Formula & Symmetry & Case & Theory & Computed band gap [eV] & observed \\
\hline
Ba$_{2}$InO$_{3}$F & P4/nmm & - & evGW@r²SCAN & 4.20 & band gap 4.28 eV (powder, diffuse reflectance) \\
BeCd2Zn2Se5 & Imm2 & - & r²SCANh & 2.19 & - \\
lutetium copper oxide (LuCuO$_{2}$) & R-3m & +1% biaxial strain in the (10-10) plane & hybrid DFT (HSE06) & 3.75 & - \\
tin oxide (SnO) & Pmn2$_{1}$ & - & DFT (LDA) & 1.22 & SnO (P4/nmm): band gap 0.7 eV \\
GaAlN2 & P3m1 & - & HSE06@PBE & 4.22 & - \\
Zn$_{3}$Sn$_{2}$SiP$_{6}$ & C2 & on the lattice of Zn3SiGe2P6 & hybrid DFT (HSE06) & 1.65 & - \\
magnesium zinc selenide (MgZn$_{4}$Se$_{5}$) & R3m & - & hybrid DFT (HSE06) & 2.54 & - \\
In2Ga5P3Bi4 & R3m & - & HISS & 0.00 & - \\